Simulation summary

With DFT (PBEsol), we obtain for AgLa₂Sc in P4mm, no. 99 a calculated E_g of 0.00 eV. With r2SCAN meta-GGA, we obtain for CaLaCu in Cmcm a min. optical phonon freq. at Γ (imag. as negative) of 46.40 cm-1. With r²SCAN+rVV10, we obtain for RuPd2PtGe2 in P-4m2 a V/N of 15.6 Å³ per atom. With mBJ, we obtain for GeS₂ in P3₁21, no. 152 ((0001) in-plane biaxial strain of -0.75%) a calculated smallest valence-to-conduction band gap at the same k-point of 2.822 eV. Calculations on La₂O₆SnSr in R3, no. 146 with DFT-LDA yield a V/N of 15.2 Å³ per atom. Calculations on MgNSr₃ in Pm3̄m, no. 221 with HSE12+SOC yield an electronic density of states near the Fermi level (within about 0.2 eV) of 0.563 states/eV per atom. With HSE06 hybrid DFT, we obtain for Ac₂S₂Te in P3̄m1, no. 164 a V/N of 33.2 Å³ per atom. Calculations on S₃Se₅W₄ in P3m1, no. 156 ((0001) in-plane biaxial strain of +1.2%) with r²SCAN+D3(BJ) yield a min. optical phonon freq. at Γ (imag. as negative) of 15.87 cm-1. With DFT-LDA, we obtain for SrAg2Se2 in P-3m1 an effective mass of electrons of 0.08 m_e. With SevenNet-0 (machine-learned potential), we obtain for C49 Si₂Ti in Cmcm, no. 63 ((100) in-plane biaxial strain of -1%) a V/N of 14.2 Å³ per atom. Measurements on unstrained Si2Ti (Fddd) find a volume of 14.14 Å³/atom (diffraction). Calculations on Al₃AsPSb in C222₁, no. 20 with DFT (PBEsol) yield a formation enthalpy of -0.35 eV/atom. With BEEF-vdW, we obtain for MgO in P3m1 a V/N of 12.3 Å³ per atom. In the lab, MgO (Fm-3m) shows a volume of 9.34 Å³/atom (296 K, diffraction). With HSE06 hybrid DFT, we obtain for GaAl3As2PSb in Pm (+0.5% biaxial strain in the (001) plane) a calculated E_g of 0.95 eV. Calculations on CsCl-type CoSi in Pm-3m (-1.5% biaxial strain in the (001) plane) with PBEsol+DMFT yield a calculated E_g of 0.00 eV. With DFT (PBEsol), we obtain for Mg₂N₂Sr in P3̄m1, no. 164 a calculated E_g of 1.81 eV. With TASK, we obtain for GeSi₂ in I4₁/amd, no. 141 a calculated smallest valence-to-conduction band gap at the same k-point of 0.874 eV. With HSE06+BSE, we obtain for ceria (CeO2) in Fm-3m (-4.5% biaxial strain in the (110) plane, other dimensions held) (remark: doubtful) a ground-state direct-exciton binding energy of 0.388 eV, an energy of the first bright exciton of 3.657 eV and a refractive index n at 589 nm with electron-hole interaction of 2.595. As measured, unstrained CeO2 (Fm-3m) has a refractive index of 2.18 (at 550 nm). With rev-vdW-DF2, we obtain for NaSrZnBi in F-43m a V/N of 29.4 Å³ per atom. Calculations on NaRuO3 in P21/m with optPBE-vdW yield a net spin moment of 0.20 μB per atom. With HSE06 hybrid DFT, we obtain for AgBrF₃Na₃ in Pm3̄m, no. 221 a compression modulus of 36 GPa. Calculations on AlBeInSe₃Te in P1, no. 1 (at a pressure of 3 GPa) with HSE06 hybrid DFT yield a calculated smallest valence-to-conduction band gap at the same k-point of 2.285 eV. With DD-RSH-CAM, we obtain for Br₃CdPZn₂ in Pm, no. 6 a calculated smallest valence-to-conduction band gap at the same k-point of 3.434 eV. Calculations on KMgPCl6 in P312 with r2SCAN meta-GGA yield a V/N of 27.3 Å³ per atom. With DFT (PBEsol), we obtain for In2Al3As3P2 in R3m (remark: without LO-TO splitting) a highest Γ-point phonon frequency of 441 cm-1. Calculations on half-Heusler CoGeV with r2SCAN meta-GGA yield a min. optical phonon freq. at Γ (imag. as negative) of 256.6 cm-1, an average κ_L at 300 K of 33.08 W/mK and an isotopically pure lattice thermal conductivity κ_pure at 300 K, averaged over x, y and z of 35.50 W/mK. Calculations on Ge₅Si₂Sn in R3m, no. 160 with optB88-vdW yield a formation enthalpy of 0.06 eV/atom. With r2SCAN meta-GGA, we obtain for FrO₄Rb₂Ta in I4̄2m, no. 121 ((001) in-plane biaxial strain of -1%) a min. optical phonon freq. at Γ (imag. as negative) of -32.37 cm-1, a mean electronic dielectric constant ε_∞ of 2.722, a static refractive index n(0) averaged over directions of 1.650 and a birefringence Δn (n_e − n_o) of -0.008. With PBEsol+D3, we obtain for In4NP2Sb in P-4m2 (remark: doubtful: it includes the strain energy of another functional's geometry) a formation enthalpy of 0.00 eV/atom. Calculations on Pb in Fm3̄m, no. 225 with DFT (PBEsol) yield a compression modulus of 47 GPa. Measurements on Pb (Fm-3m) find a bulk modulus of 46 GPa (fcc). With DFT (PBEsol), we obtain for P₂PtRb₂ in Cmcm, no. 63 a formation enthalpy of -0.52 eV/atom. Calculations on Hg₄MnSe₂Te₃ in Imm2, no. 44 with PBEsol+DMFT (remark: not the ground state) yield a largest paramagnetic-state d-shell local moment at long times of 4.794 μ_B and a maximum short-time (τ = 0) d-shell moment of 4.817 μ_B. With optB88-vdW, we obtain for SSb₂Sc₃ in Immm, no. 71 (same cell size and shape as Sc₃As₂S) a calculated E_g of 0.00 eV.